| formula | symmetry | case | functional | remark | calculated Eg (direct) [eV] | experiment |
|---|---|---|---|---|---|---|
| AuBr (gold(I) bromide) | I4_1/amd | at 4 GPa | PBE+D3 | - | 1.442 | - |
| ZnMgO2 | Pm | - | PBE | - | 1.809 | ZnMgO2 (alloy, P63mc): band gap = 4.5 eV (film) |
| Mg4Pb4S7Se | Cm | - | HSE06@PBE | - | 2.248 | - |
| Cu5Li3O4 | C2 | on the lattice of In3Cu5O4 | PBEsol | doubtful: a control may not isolate what it is meant to, or may not be quite as described | 1.395 | - |
| NiRuCl6 | - | 2D sheet, -0.5% biaxial strain in its plane | RPBE | - | 0.451 | - |
| GaAl2P3 | Cc | +3% biaxial strain in the (001) plane | GW (G0W0@PBE) | - | 2.416 | - |
| CdZnSi2O6 | R3 | - | HSE06@PBE | - | 4.949 | - |
| Zn2CdTe3 | C222_1 | - | HSE06@PBE | - | 1.749 | - |
| baddeleyite (zirconia) | - | at 12 GPa | HSE06@PBE | - | 6.163 | ZrO2 (monoclinic, P21/c) at ambient pressure: smallest direct gap = 5.3 eV (electron energy loss spectroscopy) |
| CaBaO2 | P4/mmm | - | HSE06@PBE | - | 3.919 | - |
| Ca2Ge | Fm-3m | - | GW (G0W0@PBE) | - | 1.213 | - |
| SnSi7 | P-4m2 | - | GW (G0W0@PBE) | - | 0.824 | - |
| Ti2ZrPb3O9 | P4/mmm | - | PBE+U | - | 2.227 | - |
| perovskite-type rubidium niobate | Amm2 | -1.2% uniaxial strain along [001] | GW (G0W0@PBE) | - | 4.185 | - |
| Na2CO3 (sodium carbonate) | C2/m | - | HSE06@PBE | - | 5.707 | - |
| GaScN2 | R-3m | - | mBJ | - | 3.757 | - |